{"compound": "In3P2As", "space_group": "Imm2", "method": "DFT-PBE", "volume [Å³/atom]": 28}
{"compound": "LaBiAl₂O₆ (lanthanum bismuth aluminum oxide)", "space_group": "P4₂/mcm, no. 132", "method": "DFT-PBEsol", "volume [Å³/atom]": 11}
{"compound": "SnC", "space_group": "P63mc", "method": "DFT-PBEsol", "volume [Å³/atom]": 16}
{"compound": "Pb2SnSe2Te", "space_group": "P3m1", "system": "at 1.5 GPa", "method": "PET-MAD-S 1.6 (machine-learned potential)", "volume [Å³/atom]": 30}
{"compound": "WMoO6", "space_group": "Imma", "system": "+0.5% biaxial strain in the (100) plane", "method": "DFT (LDA)", "volume [Å³/atom]": 14}
{"compound": "K₄PI", "space_group": "R3̄m, no. 166", "method": "PET-OMAD-S (machine-learned potential)", "volume [Å³/atom]": 43}
{"compound": "ScInAlN₃ (scandium indium aluminum nitride)", "space_group": "P2₁, no. 4", "method": "DFT-PBE", "volume [Å³/atom]": 13}
{"compound": "TiS2", "space_group": "P63mc", "method": "r²SCAN+D3(BJ)", "volume [Å³/atom]": 19, "experimental value": "TiS2 (C2/m): volume 39.12 Å³/atom (diffraction)"}